Compound & Symmetry & Case & lab value & Theory & Remark & Highest zone-center phonon [cm⁻¹] \\
\hline
Ga2AsSb & P3m1 & at 2 GPa & - & r²SCAN & without LO-TO splitting & 265 \\
tetragonal TiCoPtGa & I-4m2 & - & - & HSE & without LO-TO splitting & 289 \\
tetragonal Pb$_{3}$HgSe$_{4}$ & P4/mmm & - & - & PET-OMat-S (machine-learned potential) & without LO-TO splitting & 147 \\
tetragonal Y$_{2}$O$_{2}$Te (yttrium oxytelluride) & I4/mmm & (110)-plane biaxial strain: +0.8% & - & r²SCAN & without LO-TO splitting & 520 \\
tetragonal TiPtAuZn & I-4m2 & - & - & GGA-PBEsol & without LO-TO splitting & 203 \\
MnAl & P4/mmm & - & - & GGA-PBEsol & without LO-TO splitting & 350 \\
orthorhombic Ca$_{2}$MgSbAs & Cmc2$_{1}$ & - & - & r²SCAN & without LO-TO splitting & 297 \\
trigonal Hf$_{2}$PtS$_{4}$Se$_{2}$ & P3m1 & - & - & r²SCAN+D3(BJ) & without LO-TO splitting & 331 \\
trigonal Cd$_{2}$Hg$_{4}$STe$_{5}$ & P3m1 & +1.5% axial strain along [1-100] at fixed cross-section & - & PET-MAD-S 1.6 (machine-learned potential) & without LO-TO splitting & 251 \\
In6NP2As3 & P3m1 & - & - & GFN1-xTB (tight binding) & without LO-TO splitting & 441 \\
SrMg2H6 & P-31m & -1.5% biaxial strain in the (11-20) plane & - & HISS & without LO-TO splitting & 1395 \\
trigonal Ti$_{2}$Mo$_{2}$Se$_{5}$Te$_{3}$ & P3m1 & (0001)-plane biaxial strain: +1% & - & rVV10 & without LO-TO splitting & 305 \\
B2 Co2 Mn1 Ni1 & Fmm2 & applied [001]–[100] shear of +2.25% & - & r²SCAN & without LO-TO splitting & 576 \\
hexagonal ZnTe (zinc telluride) & P6$_{4}$22 & [0001], [1-100] shear strain component = +6.75% & unstrained ZnTe (zinc blende, F-43m): highest zone-centre phonon = 177 cm⁻¹ (single crystal, 300 K, off-resonance Raman) & bond-order (force field) & doubtful: it relaxed to a cell whose proportions differ from the given one's by over 8%; without LO-TO splitting & 253 \\
monoclinic In$_{2}$Ga$_{2}$PSbAs$_{2}$ & Pm & - & - & PET-OMat-S (machine-learned potential) & without LO-TO splitting & 295 \\
ScNbO4 & Cmc21 & +2.4% biaxial strain in the (001) plane, other dimensions held & - & PET-MAD-S 1.6 (machine-learned potential) & without LO-TO splitting & 904 \\
monoclinic HfTi$_{2}$O$_{6}$ & Cm & - & - & r²SCAN & without LO-TO splitting & 805 \\
tetragonal YCoAl$_{5}$ & P4/mmm & under uniaxial strain of +3% in the [100] direction & - & GGA-PBEsol & without LO-TO splitting & 390 \\
tetragonal Sr$_{3}$Al$_{2}$O$_{6}$ (tristrontium aluminate) & I4/mmm & - & - & PET-OMAD-S+D3(BJ) (machine-learned potential) & without LO-TO splitting & 726 \\
CsSrCO3F & P-6m2 & - & - & SevenNet-0 (machine-learned potential) & without LO-TO splitting & 1394 \\
orthorhombic CaLaNi & Cmcm & - & - & SevenNet-l3i5 (machine-learned potential) & without LO-TO splitting & 146 \\
black P & Cmce & +1.5% shear strain between [100] and [001] & unstrained P (orthorhombic A17 black phosphorus, Cmce): highest zone-centre phonon = 467 cm⁻¹ (Raman) & r²SCAN+D3(BJ) & without LO-TO splitting & 481 \\
trigonal Zn$_{2}$Hg$_{2}$SSe$_{3}$ & P3m1 & - & - & MACE-MPA-0 (machine-learned potential) & without LO-TO splitting & 284 \\
cubic CdLaYAl & F-43m & - & - & MACE-MPA-0 (machine-learned potential) & without LO-TO splitting & 179 \\